Simulation summary

1. monoclinic Gd(NO3)(OH)2 in P2_1: vdW-DF2 a-axis length 6.497 Å, b-axis lattice constant 3.810 Å, c-axis length 7.903 Å, lattice angle β 96.65 degrees
2. cubic Cu2MnIn in Fm-3m: LAK E_f 0.0 eV/atom
3. xenotime yttrium phosphate: revPBE (remark: the highest polar mode's) TO phonon frequency at Γ 996 cm-1
4. hexagonal iridium trisilicide in P6_3mc: LAK magnetic moment 0.0 Bohr magnetons per atom
5. rhombohedral LAO in R-3c: r²SCAN volume per atom 11 Å³ per atom [observed: volume 11.05 Å³/atom (diffraction)]
6. rhombohedral chromium(III) fluoride in R-3c: r2SCANh m_spin(Cr) 2.40 μ_B [observed: ordered moment 3 μB (rhombohedral VF3 type, for Cr, neutron diffraction)]
7. trigonal CsTa3O6(SeO3)2 in P-3m1, at the r2SCAN geometry: G0W0 from r2SCAN calculated E_g (direct) 4.76 eV
8. cubic rubidium hexabromotellurate, cell and ions relaxed in r2SCAN+rVV10: B3LYP calculated E_g (direct) 3.15 eV